Simulation summary

| Compound | Symmetry | System | experiment | Method | Result |
|---|---|---|---|---|---|
| ZrHfCN | #187 | - | - | PET-MAD-S 1.6 (machine-learned potential) | lowest optical-branch frequency at the BZ center (negative for an imaginary mode) 83.78 1/cm |
| chalcopyrite CuBSe2 | - | uniaxial strain ∥ [110]: -3% | - | rVV10 | calculated E_g 1.6 eV |
| PtRuP | #216 | - | - | MS0 | mean atomic volume 14 Å³ per atom |
| AlRuBiLaO6 | #146 | at 3 GPa | - | r2SCAN+D3(BJ) | calculated E_g 0.0 eV |
| Zn2PdNiAs2 | #115 | - | - | HSE12s | single-crystal elastic constant C33 156.0 GPa; single-crystal elastic constant C44 27.99 GPa; Poisson's ratio from the Hill-averaged bulk and shear moduli 0.389; longitudinal wave speed c_L in a polycrystal 4.455 km s⁻¹; shear sound speed (polycrystalline) 1.896 km s⁻¹; Debye temperature derived from elastic moduli 252.8 K |
| ZnTi3N2 | #194 | - | - | SG4 | mean atomic volume 12 Å³ per atom |
| NaLuSe2 | R-3m | - | - | PBEsol | calculated E_g 1.7 eV |
| MoMgSe4 | #13 | - | - | PET-OMAD-S (machine-learned potential) | mean atomic volume 23 Å³ per atom |
| SnHgSe | #156 | - | - | optPBE-vdW | calculated E_g 0.3 eV |
| AgCo2Y | #123 | - | - | LDA | DOS within ~0.2 eV of E_F 1.173 states/eV per atom; Fermi-surface average of v_F 2.119 10⁵ m/s; spin polarization near the Fermi level -81.37 %; largest atomic spin magnetic moment 0.860 Bohr magnetons |
| stannite-type CZTSe | - | uniaxial strain ∥ [110]: -2.4% | unstrained Cu2ZnSnSe4 (I-42m): volume 22.93 Å³/atom (diffraction) | vdW-DF-C09 | mean atomic volume 23 Å³ per atom |
| RuRhTa | #194 | - | - | HSE06 | incompressibility 281 GPa |
| half-Heusler lithium zinc arsenide | - | at 1.5 GPa | LiZnAs (F-43m) at ambient pressure: band gap 1.5 eV (direct) | B1WC | calculated E_g 1.7 eV |
| CdRhNiSn | F-43m | - | - | RPA@r2SCAN | ΔH_f -0.2 eV atom⁻¹ |
| AgCuFr2O4 | #38 | uniaxial strain ∥ [100]: +1% | - | PBEsol | mean atomic volume 24 Å³ per atom |
| SrMg2P2 | P-3m1 | +1.6% uniaxial strain along [0001] | - | LDA | mean atomic volume 22 Å³ per atom |